First-principles data

[MACE-MPA-0 (machine-learned potential)] InGaS3 (indium gallium sulfide) (R-3, No. 148), uniaxial strain ∥ [0001]: +1.5%: volume per atom = 20.8 Å^3/atom
[vdW-DF-C09] HfZrTi2Si4 (hafnium zirconium titanium silicide) (Pmmm, No. 47), pressure: 3 GPa: mean density of states in a window of roughly ±0.2 eV centred on E_F = 0.499 states/eV per atom
[r2SCAN] ordered Si0.5Ge2.5N4 (Pm, No. 6): calculated band gap = 2.80 eV
[PET-OMat-S (machine-learned potential)] ordered MoS1.5Se0.5, freestanding sheet, isotropic in-plane strain of +1%: E(ε) − E(0) = 2.744 meV/atom, average in-plane stress (tensile positive) = 1.448 N/m
[LDA] Pb5SSe2Te2 (Imm2, No. 44) (remark: doubtful: the gap is so narrow that the bands may be crossed or inverted): calculated band gap = 0.05 eV
[revPBE] tetragonal Ruddlesden-Popper Sr3Hf2O7 (I4/mmm, No. 139): calculated minimum direct band gap = 3.906 eV
[WC] cubic diamond (C): volume per atom = 5.6 Å^3/atom [experimental value: volume = 5.67 Å³/atom (293 K, diffraction)]
[PBE+D3(BJ)] TaHfSe4 (P2/m), +2.25% shear strain between [010] and [001]: avg. NN distance r_NN = 2.610 Å, shortest bond length from Se to its first coordination sphere = 2.604 Å, distance from selenium to the furthest atom in its first coordination sphere = 2.661 Å
[CHGNet 0.3.0 (machine-learned potential)] diamond cubic Si (Fd-3m) (remark: without LO-TO splitting): maximum zone-center phonon frequency (no LO-TO splitting) = 382 cm-1 [experimental value: highest zone-centre phonon = 520.2 cm⁻¹ (diamond, single crystal, 298 K, Raman scattering)]
[PBEsol] VMn2Tl (Fm-3m), on the lattice of VMn2Al (remark: doubtful): elastic constant C12 = 329.5 GPa, elastic constant C44 = 133.5 GPa, highest spin moment of any atom = 1.138 Bohr magnetons, Poisson's ratio (Voigt–Reuss–Hill average) = 0.395, polycrystalline P-wave velocity = 5.989 km s⁻¹, S-wave velocity of the polycrystalline material = 2.491 km s⁻¹
[PBEsol] Ga4P2AsSb (I-4, No. 82): volume per atom = 22.6 Å^3/atom
[PBE+U] CrNiO3 (chromium nickel oxide) (R-3, No. 148): magnetization M = 0.80 μB/atom
[SevenNet-0 (machine-learned potential)] Ca3HgCu2O6 (P2/m): bulk modulus B_0 = 104 GPa
[PBEsol] Si2GeO6 (C222, No. 21), (010) biaxial strain, ε = +2%: calculated minimum direct band gap = 4.582 eV
[PBEsol] Co-Ga compound CoGa3 (P4_2/mnm, No. 136), uniaxial strain ∥ [001]: -0.5%: cell parameter a = 6.176 Å, unit cell dimension c = 6.320 Å, ρ_calc = 7.387 g/cm^3, avg. NN distance r_NN = 2.341 Å, shortest bond length from Ga to its first coordination sphere = 2.340 Å, distance from gallium to the furthest atom in its first coordination sphere = 2.846 Å [experimental value: unstrained CoGa3 (P42/mnm): a = 6.242, c = 6.441 Å (powder X-ray diffraction with Si internal standard)]
[PBEsol] Ta-Mo compound Ta3Mo5 (Pmmm, No. 47), (010) biaxial strain, ε = -3%: mean density of states in a window of roughly ±0.2 eV centred on E_F = 0.506 states/eV per atom, E(ε) − E(0) = 38.28 meV/atom, average in-plane stress (tensile positive) = -13.22 GPa
[PBEsol] TaC (tantalum carbide) (Fm-3m, No. 225), fixed ZrC cell: avg. NN distance r_NN = 2.336 Å, avg. NN distance at the Ta site (6 neighbors) = 2.336 Å
[PET-OMAD-S (machine-learned potential)] Zr4CN3 (Cmmm, No. 65), uniaxial strain ∥ [001]: -2%: volume per atom = 11.9 Å^3/atom
[r2SCAN] NaMgF3 (sodium magnesium fluoride) (Pnma, No. 62): volume per atom = 11.1 Å^3/atom [experimental value: volume = 11.31 Å³/atom (diffraction)]
[PBE] BaZrSb6 (C2/m), +2.4% biaxial strain in the (001) plane (remark: doubtful): mean density of states in a window of roughly ±0.2 eV centred on E_F = 0.304 states/eV per atom
[PBE] Ag2TaNbS6 (silver tantalum niobium sulfide) (P4/m, No. 83), pressure: 6 GPa: volume per atom = 19.2 Å^3/atom
[WC] SrPbTi2O6 (strontium lead titanium oxide) (I-42m, No. 121) (remark: doubtful): hole effective mass (harmonic mean over directions) = 1.045 m₀
[SevenNet-0 (machine-learned potential)] LaYSc2O6 (P4/mmm): volume per atom = 13.3 Å^3/atom
[revPBE] NaPb (P4/mmm) (remark: doubtful): Fermi-surface average of v_F = 9.523 10⁵ m/s
[SCC-DFTB (tight binding)] Ag, uniaxial strain ∥ [110]: +1.2% (remark: doubtful: the differences between the cells may be largely numerical noise or rounding): mean density of states in a window of roughly ±0.2 eV centred on E_F = 0.339 states/eV per atom, Fermi-surface average of v_F = 11.66 10⁵ m/s
[MACE-MPA-0 (machine-learned potential)] Pt3Cd (Pm-3m): Voigt–Reuss–Hill shear modulus = 58.03 GPa, isotropic Young's modulus in the Voigt–Reuss–Hill (VRH) scheme = 156.4 GPa, elastic constant C11 = 220.6 GPa, elastic constant C12 = 145.7 GPa, elastic constant C44 = 77.83 GPa, Poisson's ratio (Voigt–Reuss–Hill average) = 0.347
[PBE+D3(BJ)] Hf2S2SeTe (P3m1), on the lattice of Mo2S2SeTe: mean density of states in a window of roughly ±0.2 eV centred on E_F = 0.698 states/eV per atom
[rev-vdW-DF2] MoO3 (molybdenum oxide) (Cmcm, No. 63), uniaxial ε_[001] = +2.4%, ε_⊥ = 0: E(ε) − E(0) = 6.141 meV/atom, σ (uniaxial, tension positive) = 6.861 GPa
[PBE+D3(BJ)] NbMo3Se8 (niobium molybdenum selenide) (Pmm2, No. 25): mean density of states in a window of roughly ±0.4 eV centred on E_F = 0.279 states/eV per atom
[PBE] Ni3CuSnP10 (nickel copper tin phosphide) (R3m, No. 160): magnetization M = 0.00 μB/atom
[PET-OMAD-S (machine-learned potential)] ordered WS0.5Se1.5, freestanding sheet: heat of formation = -0.66 eV per atom
[MS2] Cu2Bi (P63/mmc), at 6 GPa: volume per atom = 16.2 Å^3/atom